* W5Mo4 in I4/mmm, at 10 GPa: WC volume 15.2 Å³ per atom
* Mg2ScCu in P4mm: PBEsol bulk modulus 54 GPa
* zinc-blende GaN, +1% biaxial strain in the (110) plane: Stillinger-Weber (force field) volume 11.6 Å³ per atom [measured: unstrained GaN (P63mc): volume = 11.52 Å³/atom (diffraction)]
* GaAl6P4As3 in R3m: r2SCAN computed band gap 1.72 eV
* CsCl-type ScRu: HSE06 computed band gap 0.00 eV
* Hf3ZnAl2 in P4/mmm: PBEsol density of states within about 0.2 eV of the Fermi level 0.804 states/eV per atom, shear modulus (Hill average) 51.30 GPa, Young's modulus (Hill average) 134.4 GPa, elastic constant C11 165.7 GPa, elastic constant C12 96.38 GPa, elastic constant C13 96.51 GPa
* Ni3CuAl2 in P4/mmm: vdW-DF3-opt1 computed band gap 0.00 eV
* chalcopyrite AgGaS2 in I-42d, +3% biaxial strain in the (110) plane: HSE06 lowest optical phonon at the zone centre (negative if imaginary) 38.73 cm⁻¹
* PtRhAl2 in Fm-3m: AM05 density of states within about 0.2 eV of the Fermi level 0.638 states/eV per atom, mean Fermi velocity 4.854 10⁵ m/s
* CdSb2 in P-3m1: HSE06 computed band gap 0.00 eV
* MgPb4SeTe4 in Imm2, on the lattice of MgHg4SeTe4: r2SCAN lowest optical phonon at the zone centre (negative if imaginary) -62.90 cm⁻¹
* cubic BaSnO3 in Pm-3m: HSE12 volume 13.9 Å³ per atom [measured: volume = 13.87 Å³/atom (diffraction)]
* ordered ZnSe0.5S0.5 in Cm: PBEsol mean electronic relative permittivity 6.633, long-wavelength refractive index (mean over directions) 2.576
* orthorhombic ZnGeN2 in Pna21, -1% uniaxial strain along [100]: r2SCAN lattice constant a 5.392 Å, lattice constant b 6.448 Å, lattice constant c 5.195 Å, density 6.105 g/cm³, mean distance to the nearest neighbour 1.896 Å, shortest distance from Zn to its first shell of neighbours 2.025 Å [measured: ZnGeN2 (Pna21): a = 5.454, b = 6.441, c = 5.194 Å (diffraction, on the paper's own axes)]
* InAl2P3 in P3m1, +1% biaxial strain in the (0001) plane: revM06 computed smallest direct gap 4.067 eV
* As2Se5 in Fdd2: MS0 hole mass (harmonic mean over directions) 2.087 m_e